According to DFT-HSE06, monoclinic Pb7S2Se2Te3 [C2/m, #12] has a calculated widest gap near the Fermi level of 0.928 eV and a calculated gap between filled and empty levels of 0.928 eV. At the DFT-PBEsol level, a vanadium-for-aluminum substitution in rhombohedral BiAlO3 (12.5% V) shows a calculated widest gap near the Fermi level of 2.232 eV and a calculated gap between filled and empty levels of 0.000 eV. Experimentally, Ba2In2O5 (Ima2) has an optical gap of 2.94 eV (at an unstated temperature, by diffuse reflectance spectroscopy, on a polycrystal). According to DD-RSH-CAM, a selenium-for-oxygen substitution (Se_O) (site 2 of 3) in orthorhombic barium indium oxide (Ba2In2O5) [Ima2, #46] (1 in 20) has a calculated widest gap near the Fermi level of 3.015 eV and a calculated gap between filled and empty levels of 3.015 eV. At the HSE06+D3(BJ) level, an antimony-for-selenium substitution (Sb_Se) in monoclinic TeOSe [P2_1/m, #11] (1 in 8) (remark: doubtful) shows a calculated widest gap near the Fermi level of 0.836 eV.